DFT results

Crystal  Space group  Case  measured  Method  Remark  Highest zone-center phonon frequency [cm-1]
Rb2TeO2F4  I4/m  -2.4% [001] uniaxial strain  -  r2SCAN+D3(BJ)  without LO-TO splitting  841
GaIn4As5  Imm2  -  In0.8Ga0.2As (alloy, F-43m): highest zone-centre phonon 250 cm⁻¹ (far-infrared reflectivity)  PET-OMAD-S (machine-learned potential)  without LO-TO splitting  238
8H-SiC  -  +3% [1-100] uniaxial strain  unstrained SiC (3C (zinc blende), F-43m): highest zone-centre phonon 797.5 cm⁻¹ (292 K, FTIR reflectance)  r2SCAN+D3(BJ)-ATM  without LO-TO splitting  961
AgYSe2  P212121  -  -  HSE06  without LO-TO splitting  226
AlWO4  C2/m  +1% (010) biaxial strain  -  r2SCAN  without LO-TO splitting  872
Hg2STe  I-42d  -  -  r2SCAN  without LO-TO splitting  247
InNi2Y  R-3m  -  -  PBEsol  without LO-TO splitting  220
BiLuO2I2  P4mm  -  -  LDA  without LO-TO splitting  489